First-principles data

In experiments on Cr2S3O12 (R-3), the formation enthalpy is -695.7 kcal/mol (298 K). Calculations on Cr2S3O12 (R-3) with rev-vdW-DF2 yield a formation energy of -1.55 eV per atom.
Calculations on Ti5BaO11 (P21/c) with r2SCAN+D3 (remark: of the electrons alone, at long wavelengths) yield a refractive index of 2.33 and a birefringence of 0.0713.
When TiSrO3 (Pm-3m) is measured, the formation enthalpy is -398.9 kcal/mol. With HSE06+D3, we obtain for cubic TiSrO3 (Pm-3m) a formation energy of -3.39 eV per atom.
In the lab, Al2Fe3Si4 (Cmcm) shows a volume of 12.81 Å³/atom (293 K, diffraction). With rVV10, we obtain for Al2Fe3Si4 (Cmcm) a volume of 12.7 Å³ per atom.
In experiments on Al2O3 (R-3c), the shear modulus is 163 GPa (ceramic, pore-free), the Young's modulus is 400 GPa (rhombohedral, ceramic, 293 K), the Poisson's ratio is 0.23 (ceramic, sintered), the C11 is 495 GPa (sapphire, 293 K), the C12 is 163.97 GPa (trigonal, single crystal, 300 K) and the C13 is 110.9 GPa (sapphire, single crystal, 298 K, resonance). Calculations on α-Al2O3 with DFT-PBEsol yield an isotropic shear modulus of 153 GPa, an isotropic Young's modulus of 379 GPa, an isotropic Poisson's ratio of 0.239, an elastic constant C11 of 466 GPa, an elastic constant C12 of 156 GPa and an elastic constant C13 of 117 GPa.
With B3LYP, we obtain for InYBa2Te5 (Cmc21) a formation energy of -1.58 eV per atom.
With DFT-PBE, we obtain for Ni2YB2C (I4/mmm) a magnetic moment of 0.00 μB per atom.
Experimentally, ZnSe (F-43m) has a formation enthalpy of -163 kJ/mol (298 K). Calculations on zinc-blende ZnSe (F-43m) with PBE0 yield a formation energy of -0.88 eV per atom.
Experiment gives HgCs2Cl4 (Pnma) a = 9.82, b = 7.607, c = 13.422 Å (orthorhombic, 300 K, powder XRD, on the paper's own axes). Calculations on HgCs2Cl4 (Pnma) with AM05 yield a lattice constant a of 9.911 Å, a lattice constant b of 7.760 Å and a lattice constant c of 14.144 Å.
In the lab, Au3Ba4Ge20 (Pm-3n) shows a = 10.799 Å (diffraction). Calculations on clathrate-I Au3Ba4Ge20 with DFT-PBEsol yield a lattice constant a of 10.779 Å.
With MS2, we obtain for O3-CoLiO2 a calculated least direct gap of 2.51 eV.
Experiment gives Be2B (Fm-3m) a shear modulus of 123 GPa (ceramic, ultrasonic velocity). Calculations on antifluorite Be2B (Fm-3m) with r2SCAN+D4 yield an isotropic shear modulus of 121 GPa, an isotropic Young's modulus of 287 GPa, an isotropic Poisson's ratio of 0.182, an elastic constant C11 of 274 GPa, an elastic constant C12 of 87.9 GPa and an elastic constant C13 of 87.9 GPa.
As measured, WB2 (P63/mmc) has a volume of 8.91 Å³/atom (diffraction). With vdW-DF2, we obtain for hP12-WB2 a volume of 9.6 Å³ per atom.
Experimentally, LiH (Fm-3m) has a C44 of 46.2 GPa (NaCl type, single crystal, 298 K, 7Li isotope, ultrasonic). With rVV10, we obtain for rock-salt LiH an elastic constant C33 of 79.5 GPa, an elastic constant C44 of 50.7 GPa and an elastic constant C66 of 50.7 GPa.
As measured, Li2O (Fm-3m) has a Young's modulus of 140 GPa (ceramic), a C11 of 202 GPa (300 K, inelastic neutron scattering) and a C12 of 21.5 GPa (300 K, inelastic neutron scattering). With r2SCANh, we obtain for Li2O (Fm-3m) an isotropic shear modulus of 77.7 GPa, an isotropic Young's modulus of 181 GPa, an isotropic Poisson's ratio of 0.164, an elastic constant C11 of 223 GPa, an elastic constant C12 of 22.7 GPa and an elastic constant C13 of 22.7 GPa.
In the lab, ZnY2BaO5 (Pnma) shows a = 12.324, b = 5.706, c = 7.068 Å (diffraction, on the paper's own axes). With r2SCAN+rVV10, we obtain for ZnY2BaO5 (Pnma) a lattice constant a of 12.290 Å, a lattice constant b of 5.693 Å and a lattice constant c of 7.041 Å.